{"formula": "Pd10InHgSe2", "sg": "I4/mmm, tetragonal", "case": "(001)-plane biaxial strain: -1%", "xc": "r²SCAN", "lattice constant a [Å]": 5.673, "lattice constant c [Å]": 14.37, "density [g/cm³]": 11.04, "mean distance to the nearest neighbour [Å]": 2.628, "shortest distance from Pd to its first shell of neighbours [Å]": 2.545, "longest distance from Pd to its first shell of neighbours [Å]": 3.132}
{"formula": "Sc4ZrAg", "sg": "P4/mmm, tetragonal", "case": "(001)-plane biaxial strain: +1.6%", "xc": "r²SCAN", "lattice constant a [Å]": 3.292, "lattice constant c [Å]": 12.94, "density [g/cm³]": 4.487, "mean distance to the nearest neighbour [Å]": 3.075, "shortest distance from Zr to its first shell of neighbours [Å]": 3.194, "longest distance from Zr to its first shell of neighbours [Å]": 3.292}
{"formula": "Pt3Pd2In", "sg": "Fddd, orthorhombic", "case": "(001)-plane biaxial strain: -1%", "xc": "r²SCAN", "lattice constant a [Å]": 5.630, "lattice constant b [Å]": 7.815, "lattice constant c [Å]": 17.10, "density [g/cm³]": 16.12, "mean distance to the nearest neighbour [Å]": 2.767, "shortest distance from Pt to its first shell of neighbours [Å]": 2.747}
{"formula": "Sn6TeSe", "sg": "Pmm2, orthorhombic", "case": "(010)-plane biaxial strain: -0.8%", "xc": "GGA-PBEsol", "lattice constant a [Å]": 4.289, "lattice constant b [Å]": 6.037, "lattice constant c [Å]": 16.87, "density [g/cm³]": 6.986, "mean distance to the nearest neighbour [Å]": 2.977, "shortest distance from Sn to its first shell of neighbours [Å]": 2.912}
{"formula": "C12H10Cl2HgN2O4", "sg": "P-1, triclinic", "xc": "r2SCAN+D3(BJ)", "lattice constant a [Å]": 3.756, "lattice constant b [Å]": 6.474, "lattice constant c [Å]": 14.39, "density [g/cm³]": 2.522, "mean distance to the nearest neighbour [Å]": 1.271, "expt.": "a = 3.83, b = 6.563, c = 14.583 Å (single crystal, 298 K, single-crystal X-ray diffraction, on the paper's own axes)"}
{"formula": "LaY5Bi6", "sg": "C2/m, monoclinic", "case": "under uniaxial strain of -2.4% in the [100] direction", "xc": "r²SCAN", "lattice constant a [Å]": 7.625, "lattice constant b [Å]": 13.61, "lattice constant c [Å]": 7.882, "density [g/cm³]": 7.913, "mean distance to the nearest neighbour [Å]": 3.147, "shortest distance from Y to its first shell of neighbours [Å]": 3.107}
{"formula": "Sc4AsSb2Bi", "sg": "P2/m, monoclinic", "case": "0.5 GPa", "xc": "r²SCAN", "lattice constant a [Å]": 7.107, "lattice constant b [Å]": 4.096, "lattice constant c [Å]": 7.136, "density [g/cm³]": 5.992, "mean distance to the nearest neighbour [Å]": 2.861, "shortest distance from As to its first shell of neighbours [Å]": 2.814}
{"formula": "HfZr2TiTe8", "sg": "P2/m", "case": "at 4 GPa", "xc": "r2SCAN+D3(BJ)", "lattice constant a [Å]": 6.623, "lattice constant b [Å]": 3.822, "lattice constant c [Å]": 12.73, "density [g/cm³]": 7.365, "mean distance to the nearest neighbour [Å]": 2.813, "shortest distance from Hf to its first shell of neighbours [Å]": 2.822}
{"formula": "BaVF6", "sg": "R-3m, rhombohedral", "xc": "HSE", "lattice constant a [Å]": 7.432, "lattice constant c [Å]": 7.181, "density [g/cm³]": 4.384, "mean distance to the nearest neighbour [Å]": 1.962}
{"formula": "Ta2Mo4C3", "sg": "C2/m, monoclinic", "xc": "r²SCAN", "lattice constant a [Å]": 10.88, "lattice constant b [Å]": 3.071, "lattice constant c [Å]": 7.134, "density [g/cm³]": 11.14, "mean distance to the nearest neighbour [Å]": 2.129, "β of the conventional cell [°]": 102.0}
{"formula": "Pt6AlIn", "sg": "I4/mmm, tetragonal", "xc": "r²SCAN", "lattice constant a [Å]": 5.590, "lattice constant c [Å]": 7.918, "density [g/cm³]": 17.62, "mean distance to the nearest neighbour [Å]": 2.795}
{"formula": "ZrScGa4", "sg": "P6/mmm", "xc": "r²SCAN", "lattice constant a [Å]": 4.257, "lattice constant c [Å]": 6.647, "density [g/cm³]": 6.606, "mean distance to the nearest neighbour [Å]": 2.628}
{"formula": "LaPdCuZn", "sg": "R3m, rhombohedral", "case": "(0001)-plane biaxial strain: -1%", "xc": "r²SCAN", "lattice constant a [Å]": 4.315, "lattice constant c [Å]": 14.78, "density [g/cm³]": 7.821, "mean distance to the nearest neighbour [Å]": 2.658, "shortest distance from Pd to its first shell of neighbours [Å]": 2.570, "longest distance from Pd to its first shell of neighbours [Å]": 3.122}
{"formula": "SnBi4S7", "sg": "Cm", "xc": "HSE", "lattice constant a [Å]": 13.82, "lattice constant b [Å]": 4.009, "lattice constant c [Å]": 11.79, "density [g/cm³]": 6.149, "mean distance to the nearest neighbour [Å]": 2.705, "β of the conventional cell [°]": 102.9}
{"formula": "W2VSnS8", "sg": "Imm2", "xc": "r2SCAN+D3(BJ)", "lattice constant a [Å]": 3.266, "lattice constant b [Å]": 24.45, "lattice constant c [Å]": 5.697, "density [g/cm³]": 5.794, "mean distance to the nearest neighbour [Å]": 2.418, "shortest distance from S to its first shell of neighbours [Å]": 2.379}
{"formula": "SnNS3", "sg": "R-3, rhombohedral", "xc": "r2SCAN+rVV10", "lattice constant a [Å]": 5.657, "lattice constant c [Å]": 21.63, "density [g/cm³]": 3.805, "mean distance to the nearest neighbour [Å]": 1.898, "shortest distance from N to its first shell of neighbours [Å]": 1.694, "longest distance from N to its first shell of neighbours [Å]": 1.694}
{"formula": "MgBi4O8", "sg": "P-1, triclinic", "xc": "HSE", "lattice constant a [Å]": 6.270, "lattice constant b [Å]": 6.250, "lattice constant c [Å]": 6.470, "density [g/cm³]": 8.284, "mean distance to the nearest neighbour [Å]": 2.137}
{"formula": "TlGaSSe", "sg": "P6_3mc, hexagonal", "case": "under uniaxial strain of +2.4% in the [11-20] direction", "xc": "HSE06+D3", "lattice constant a [Å]": 3.827, "lattice constant c [Å]": 16.44, "density [g/cm³]": 6.043, "mean distance to the nearest neighbour [Å]": 2.512, "shortest distance from Ga to its first shell of neighbours [Å]": 2.387, "longest distance from Ga to its first shell of neighbours [Å]": 2.620}
{"formula": "Hf2VS6", "sg": "R-3, rhombohedral", "xc": "r2SCAN+D3(BJ)", "lattice constant a [Å]": 6.088, "lattice constant c [Å]": 17.27, "density [g/cm³]": 5.393, "mean distance to the nearest neighbour [Å]": 2.432, "shortest distance from Hf to its first shell of neighbours [Å]": 2.516, "longest distance from Hf to its first shell of neighbours [Å]": 2.518}
{"formula": "TaSe2", "sg": "R-3m", "case": "+0.8% biaxial strain in the (0001) plane", "xc": "r2SCAN+D3(BJ)", "lattice constant a [Å]": 3.510, "lattice constant c [Å]": 19.16, "density [g/cm³]": 8.262, "mean distance to the nearest neighbour [Å]": 2.597, "shortest distance from Se to its first shell of neighbours [Å]": 2.597, "longest distance from Se to its first shell of neighbours [Å]": 2.597, "expt.": "unstrained TaSe2 (3R, R-3m): a = 3.428, c = 19.1 Å (phase reported at Ta excess x 0.03-0.25); unstrained TaSe2 (CdCl2 type, R-3m): density = 8.593 g/cm³ (powder, X-ray density)"}
{"formula": "alpha-AgGaO2", "sg": "R-3m", "case": "-0.8% uniaxial strain along [0001]", "xc": "HSE", "lattice constant a [Å]": 3.008, "lattice constant c [Å]": 18.42, "density [g/cm³]": 7.234, "mean distance to the nearest neighbour [Å]": 2.019, "shortest distance from Ag to its first shell of neighbours [Å]": 2.081, "longest distance from Ag to its first shell of neighbours [Å]": 2.081, "expt.": "unstrained AgGaO2 (3-layer polytype, R-3m): a = 2.989, c = 18.534 Å (powder)"}
{"formula": "FePt3", "sg": "P4/mmm, tetragonal", "xc": "GGA-PBEsol", "lattice constant a [Å]": 3.866, "lattice constant c [Å]": 3.825, "density [g/cm³]": 18.62, "mean distance to the nearest neighbour [Å]": 2.719, "expt.": "FePt3 (isoferroplatinum, Pm-3m): density = 18.42 g/cm³ (calculated from X-ray cell)"}
{"formula": "In2AlPAs2", "sg": "P3m1, trigonal", "xc": "HSE", "lattice constant a [Å]": 4.162, "lattice constant c [Å]": 20.46, "density [g/cm³]": 4.733, "mean distance to the nearest neighbour [Å]": 2.516, "shortest distance from Al to its first shell of neighbours [Å]": 2.447, "longest distance from Al to its first shell of neighbours [Å]": 2.516}
{"formula": "Rh4CoSi2", "sg": "R-3m", "case": "spins parallel", "xc": "GGA-PBEsol", "lattice constant a [Å]": 4.028, "lattice constant c [Å]": 19.79, "density [g/cm³]": 9.440, "mean distance to the nearest neighbour [Å]": 2.434}